Calculated properties

Calculations on tetragonal HfBi$_{2}$ (space group P4/nmm, tetragonal) with rSCAN yield a density of electronic states g(E) within roughly 0.4 eV on either side of the Fermi level of 0.366 states/eV per atom. With DFT-PBEsol, we obtain for Cu6SiGe (space group Pmm2) (1 + 1 superlattice) a mean atomic volume of 12.0 Å^3/atom. With DFT-PBEsol, we obtain for tetragonal Os$_{2}$MnCoSn$_{8}$ (space group P42$_{1}$2, tetragonal) (2 + 2 superlattice) a formation energy per atom of -0.04 eV atom⁻¹. With OFR2, we obtain for tetragonal Ti$_{4}$WRu$_{3}$ (space group P4/mmm, tetragonal) a formation energy per atom of -0.58 eV atom⁻¹. With HSE12s, we obtain for rhombohedral CsScTe$_{2}$ (space group R$\bar{3}$m, rhombohedral) a calculated E$_{gap}$ of 1.63 eV. Calculations on monoclinic Mg$_{2}$Rh$_{2}$Ga$_{3}$ (space group C2/m, monoclinic) with PET-OMat-S (machine-learned potential) yield a mean atomic volume of 17.1 Å^3/atom. With rev-vdW-DF2, we obtain for trigonal ordered BiSeI$_{0.5}$Cl$_{0.5}$ (space group P3m1, trigonal) (1 + 1 superlattice) a mean atomic volume of 32.2 Å^3/atom. Calculations on V3Ru (space group Cmcm) with optB88-vdW (remark: doubtful: it includes the strain energy of another functional's geometry) yield a formation energy per atom of -0.30 eV atom⁻¹. Calculations on Nb3V3Ru2 (space group Amm2) (1 + 1 superlattice) with PET-OMAD-S (machine-learned potential) yield a Debye temperature derived from elastic moduli of 387.6 K. With MS1, we obtain for trigonal bismuth trioxide (space group P$\bar{3}$m1, trigonal) a mean atomic volume of 15.5 Å^3/atom. In experiments on Bi2O3 (P-421c), the volume is 16.88 Å³/atom (diffraction). Calculations on monoclinic Ti$_{4}$GaCuZn$_{6}$ (space group P2/m, monoclinic) (1 + 1 superlattice) with DFT (LDA) yield a density of electronic states g(E) within roughly 0.4 eV on either side of the Fermi level of 0.930 states/eV per atom, a spin polarisation near the Fermi level of -10.60 % and a largest atomic spin magnetic moment of 0.650 Bohr magnetons. With PBEsol+D3(BJ)+SOC, we obtain for ceria (CeO2) (space group Fm-3m) a mean atomic volume of 12.9 Å^3/atom. As measured, it has a volume of 13.19 Å³/atom (295 K, diffraction). With N12, we obtain for YLuGe2 (space group Pbcm) (2 + 2 superlattice) a density of electronic states g(E) within roughly 0.4 eV on either side of the Fermi level of 0.474 states/eV per atom. With DFT-r2SCAN, we obtain for AgAsS (space group Pnma) a formation energy per atom of -0.13 eV atom⁻¹. With DFT-r2SCAN, we obtain for alpha-PbO2-type SnO2 (space group Pbcn) a median optical transition energy E$_{med}$ of 9.633 eV. With r²SCANh, we obtain for Zn2Hg4TeSSe4 (space group Cm) (1 + 1 superlattice) a calculated E$_{gap}$ of 0.48 eV.